[r²SCAN+rVV10] LiSrAlF₆ (lithium strontium aluminum fluoride) [P-31c, no. 163]: cell parameter a = 5.036 angstrom, unit-cell edge length c = 10.247 angstrom; vs observed: a = 5.084, c = 10.21 Å (LiCaAlF6 type)
[PBE0] delta-tantalum mononitride: cell parameter a = 4.381 angstrom; vs observed: a = 4.33 Å (powder)
[HSE06] W₅B₂₁ [P6₃/m, no. 176]: cell parameter a = 8.947 angstrom, unit-cell edge length c = 6.323 angstrom
[r²SCAN+D3] Sr₅Nb₄O₁₅ [P-3c1, no. 165]: cell parameter a = 5.656 angstrom, unit-cell edge length c = 22.835 angstrom; vs observed: a = 5.655 Å (powder X-ray diffraction)
[PBEsol] WB₄ (tungsten tetraboride) [P6₃/mmc, no. 194]: cell parameter a = 2.936 angstrom, unit-cell edge length c = 10.952 angstrom
[r²SCAN+D3] PtSe₂ (platinum diselenide) [P-3m1, no. 164]: cell parameter a = 3.729 angstrom, unit-cell edge length c = 5.235 angstrom; vs observed: a = 3.728, c = 5.081 Å (1T)
[HSE06] NaSc(SeO₃)₂ [Pnma, no. 62]: cell parameter a = 12.926 angstrom, unit-cell parameter b = 5.495 angstrom, unit-cell edge length c = 8.216 angstrom; vs observed: a = 12.807, b = 5.465, c = 8.141 Å (298 K, diffraction, on the paper's own axes)
[HSE06+D3] calcium metagermanate perovskite [Pnma, no. 62]: cell parameter a = 5.239 angstrom, unit-cell parameter b = 7.383 angstrom, unit-cell edge length c = 5.214 angstrom; vs observed: a = 5.261, b = 5.27, c = 7.447 Å (orthorhombic GdFeO3-type perovskite, single crystal, 300 K, Pbnm setting, single-crystal X-ray diffraction, on the paper's own axes)
[vdW-DF-cx] BiCdO₂Cl [P2₁/m, no. 11]: cell parameter a = 6.036 angstrom, unit-cell parameter b = 4.175 angstrom, unit-cell edge length c = 7.547 angstrom, lattice parameter β = 100.83 °; vs observed: a = 7.588, b = 4.14, c = 6.059 Å (293 K, powder X-ray diffraction, on the paper's own axes)
[vdW-DF3-opt2] hexagonal P4O10 [R3c]: cell parameter a = 10.009 angstrom, unit-cell edge length c = 13.490 angstrom; vs observed: a = 10.29, c = 13.35 Å
[r²SCAN+rVV10] CaWO4 [I41/a]: cell parameter a = 5.217 angstrom, unit-cell edge length c = 11.263 angstrom; vs observed: a = 5.243, c = 11.376 Å (scheelite, single crystal, single-crystal X-ray diffraction)
[OFR2] vysotskite (palladium(II) sulfide): cell parameter a = 6.438 angstrom, unit-cell edge length c = 6.616 angstrom; vs observed: a = 6.429, c = 6.608 Å (diffraction)